We ran r²SCAN on FZr6 (R-3) (ISPIN = 1) and found that its mean atomic volume is 20.9 Å^3/atom.
We ran r²SCAN on alpha-Zr (P63/mmc) (no spin) and found that its mean atomic volume is 23.5 Å^3/atom. Measurements on Zr (P63/mmc) find a volume of 23.28 Å³/atom (diffraction).
We ran r²SCAN on Fe3Pd4 (I4/mmm) and found that its mean atomic volume is 14.0 Å^3/atom.
We ran r²SCAN+rVV10 on Mg3SeTe2 (Cmc2_1) and found that its mean atomic volume is 30.7 Å^3/atom.
When Pd2Se3 (Cmcm) is calculated with r²SCAN+rVV10, the mean atomic volume is 22.7 Å^3/atom.
When Pt11S24Zr (R-3) is calculated with rev-vdW-DF2, the mean atomic volume is 19.1 Å^3/atom.
When C15 GdNi2 is calculated with r²SCAN, the mean atomic volume is 15.2 Å^3/atom.
When CaMnNaO4 (Cmcm) is calculated with r²SCAN+U, the mean atomic volume is 13.6 Å^3/atom.
We ran r²SCAN on CaSnSr (Pnma) (ISPIN = 1) and found that its mean atomic volume is 34.2 Å^3/atom. In the lab, CaSnSr (Pnma) shows a volume of 35.12 Å³/atom (diffraction).
We ran r²SCAN on Ag2CdSnSe3S (Cm) and found that its mean atomic volume is 27.1 Å^3/atom.
We ran r²SCAN+rVV10 on KO2Sb (C2/c) and found that its mean atomic volume is 18.1 Å^3/atom.
We ran r²SCAN on CO2Ti3 (Fddd) and found that its mean atomic volume is 9.9 Å^3/atom.
We ran HSE06+D3 on Cd5OS4 (Cmc2_1) and found that its mean atomic volume is 22.4 Å^3/atom.
We ran r²SCAN on O18Sr2Ta4Ti3 (P2_1/c) and found that its mean atomic volume is 12.2 Å^3/atom.
We ran r²SCAN+rVV10 on Sn2Te3 (Pnma) and found that its mean atomic volume is 32.7 Å^3/atom.
We ran r²SCAN+rVV10 on AsSe2Y3 (Immm) and found that its mean atomic volume is 23.9 Å^3/atom.
When GeMg2Rh (P6_3/mmc) is calculated with r²SCAN, the mean atomic volume is 17.3 Å^3/atom.
We ran HSEsol on Ca3In2O6 (Pmc2_1) and found that its mean atomic volume is 12.9 Å^3/atom.
When Cd11Hg12O24V (C2/m) is calculated with r²SCANh, the mean atomic volume is 16.0 Å^3/atom.
We ran r²SCAN+rVV10 on BiDyRh (P-62m) and found that its mean atomic volume is 21.7 Å^3/atom.
When rhombohedral barium metatitanate is calculated with HSE06, the mean atomic volume is 12.9 Å^3/atom. As measured, it has a volume of 12.84 Å³/atom (diffraction).
We ran HSE06 on Cr3O8Rb (C2/m) and found that its mean atomic volume is 16.2 Å^3/atom.
We ran HSE06 on Sr2DyTaO6 (P21/c) and found that its mean atomic volume is 14.1 Å^3/atom.
When AgCuGa2O4 (P-6m2) is calculated with r²SCAN, the mean atomic volume is 11.5 Å^3/atom.
We ran B3LYP on C3NSi28 (I-43m) and found that its mean atomic volume is 17.7 Å^3/atom.
When Ca3Ni4Si4 (I-43m) is calculated with r²SCAN, the mean atomic volume is 16.6 Å^3/atom.
When TlLaMo2O8 (I-4) is calculated with HSE06, the mean atomic volume is 15.5 Å^3/atom.
We ran r²SCAN on AgCa7O16V8 (C2) and found that its mean atomic volume is 11.4 Å^3/atom.
When Pt2Sn3 (P6_3/mmc) is calculated with r²SCAN, the mean atomic volume is 21.6 Å^3/atom. In the lab, it shows a volume of 21.08 Å³/atom (diffraction).
We ran r²SCAN on Ba2NiScPO3 (P4/nmm) (no spin) and found that its mean atomic volume is 17.2 Å^3/atom.
When Gd3NSn (Pm-3m) is calculated with r²SCAN, the mean atomic volume is 22.8 Å^3/atom.
We ran HSE06+D3 on Br48Sb15Tl (Cm) and found that its mean atomic volume is 32.4 Å^3/atom.